Q: What does r2SCAN+U give for tetragonal AlCrMgO4 (P4_122)?
A: The volume per atom is 9.7 Å³ per atom.

Q: What does r2SCAN+D4 give for tetragonal AuCl (I4_1/amd)?
A: The volume per atom is 24.9 Å³ per atom.

Q: What does r²SCAN give for hexagonal GaIn2Ni3 (P6/mmm)?
A: The volume per atom is 16.1 Å³ per atom.

Task: estimate the r²SCAN result for tetragonal NbO4Tb (I4_1/amd).
Answer: volume per atom 14.7 Å³ per atom
As measured, NbO4Tb (C2/c) has a volume of 12.99 Å³/atom (296 K, diffraction).

Q: What does r²SCAN give for O3-CoNaO2?
A: The volume per atom is 9.3 Å³ per atom.

Task: estimate the r2SCAN+rVV10 result for BaTaS3 (P63/mmc).
Answer: volume per atom 23.2 Å³ per atom
Measurements on BaTaS3 (P63/mmc) find a volume of 23.31 Å³/atom (diffraction).

Task: estimate the r²SCAN result for LaSb2 (P4/nmm).
Answer: volume per atom 31.1 Å³ per atom

Task: estimate the HSE06 result for Ba2Lu2Hf2O9 (P3).
Answer: volume per atom 14.3 Å³ per atom

Task: estimate the r²SCAN result for PmMgAg2 (Fm-3m).
Answer: volume per atom 22.1 Å³ per atom

Task: estimate the r²SCAN result for tetragonal BrLaO (P4/nmm).
Answer: volume per atom 21.9 Å³ per atom
As measured, it has a volume of 21.07 Å³/atom (diffraction).

Q: What does r²SCAN give for USi2 (I41/amd)?
A: The volume per atom is 18.7 Å³ per atom.
Measurements on it find a volume of 18.14 Å³/atom (diffraction).

Task: estimate the r²SCAN result for orthorhombic Ga3Mg2NdPt3 (Amm2).
Answer: volume per atom 18.3 Å³ per atom

Q: What does vdW-DF-cx give for trigonal LiPt2Se3 (P-3m1)?
A: The volume per atom is 20.2 Å³ per atom.

Q: What does r2SCAN+rVV10 give for orthorhombic GeHfTe4 (Cmc2_1)?
A: The volume per atom is 29.7 Å³ per atom.
Measurements on GeHfTe4 (Cmc21) find a volume of 29.03 Å³/atom (290 K, diffraction).

Q: What does PBE give for hexagonal CoPd2Sc3Y3 (P-62m)?
A: The volume per atom is 22.4 Å³ per atom.

Q: What does r²SCAN give for tetragonal GeMnNa (P4/nmm)?
A: The volume per atom is 21.8 Å³ per atom.

Task: estimate the r2SCAN+U result for monoclinic Li3Ni2O6Ru (C2).
Answer: volume per atom 8.9 Å³ per atom

Task: estimate the r²SCAN result for Cs2AgFeF6 (Fm-3m).
Answer: volume per atom 17.2 Å³ per atom

Task: estimate the r²SCAN result for monoclinic CsF3Fe (C2/c).
Answer: volume per atom 18.0 Å³ per atom
When CsF3Fe (P63/mmc) is measured, the volume is 16.31 Å³/atom (diffraction).

Task: estimate the r²SCAN result for orthorhombic C4CdN4Ni (Immm).
Answer: volume per atom 17.2 Å³ per atom

Q: What does r²SCAN give for trigonal Gd4O5Se (P-3m1)?
A: The volume per atom is 16.0 Å³ per atom.

Q: What does r²SCAN give for orthorhombic La3Ru2Si3 (Cmcm)?
A: The volume per atom is 22.2 Å³ per atom.

Task: estimate the r2SCAN+U result for LiMnVO5 (P-6).
Answer: volume per atom 12.6 Å³ per atom

Q: What does r²SCAN give for orthorhombic AlSiTi (Cmcm)?
A: The volume per atom is 14.9 Å³ per atom.

Task: estimate the r2SCAN+U+rVV10 result for tetragonal BeCl4Cr (I4/mcm).
Answer: volume per atom 26.9 Å³ per atom

Task: estimate the r²SCAN result for tetragonal HNi5 (I4/m).
Answer: volume per atom 9.1 Å³ per atom

Q: What does r²SCAN give for Lu3Ir7CuB2 (C2) (no spin)?
A: The volume per atom is 14.9 Å³ per atom.

Q: What does r²SCAN give for In2IrO6 (P42/mnm)?
A: The volume per atom is 12.3 Å³ per atom.

Q: What does HSE06 give for zinc-blende BeS (F-43m)?
A: The volume per atom is 14.3 Å³ per atom.

Q: What does HSE06 give for orthorhombic Mg2O4Tc (Imma)?
A: The volume per atom is 11.0 Å³ per atom.

Q: What does r2SCANh give for trigonal H6MgSr2 (P-3m1)?
A: The volume per atom is 12.0 Å³ per atom.

Q: What does vdW-DF3-opt2 give for trigonal AgDyS2 (P-3m1)?
A: The volume per atom is 21.0 Å³ per atom.